CHGNet 0.3.0 (machine-learned potential) predicts that CdAg3 [P63/mmc] (-1.5% biaxial strain in the (0001) plane) has a volume per atom of 18.5 A^3/atom.
DFT (r2SCAN) gives B2 CaTe (external pressure of 1.5 GPa) a volume per atom of 29.2 A^3/atom. In experiments on CaTe (Fm-3m) at ambient pressure, the volume is 31.93 Å³/atom (diffraction).
PET-OMAD-S (machine-learned potential) gives Cu2CdSnS3Se [Cm] (Cm order with 50% unlike pairs) a volume per atom of 21.6 A^3/atom.
r2SCAN+rVV10 predicts that PtSnNbS$_{6}$ [P3m1] (external pressure of 2 GPa) has a volume per atom of 19.6 A^3/atom.
DFT (r2SCAN) gives Mn$_{4}$Sr$_{2}$Si$_{3}$Ge [Amm2] (external pressure of 4 GPa) (remark: doubtful: the run may have ended in a false, metastable or unconverged electronic or spin state) a volume per atom of 17.4 A^3/atom.
r2SCAN+D3(BJ) predicts that Ge$_{2}$S$_{2}$SeTe [Pm] (biaxial ε$_{∥}$ = +1.5%, (100) plane) has a volume per atom of 23.3 A^3/atom.
MS0 predicts that CsRbAgBi [P21/m] has a volume per atom of 42.6 A^3/atom.
DFT (r2SCAN) gives Pd$_{4}$TaW [P4/mmm] a volume per atom of 15.4 A^3/atom.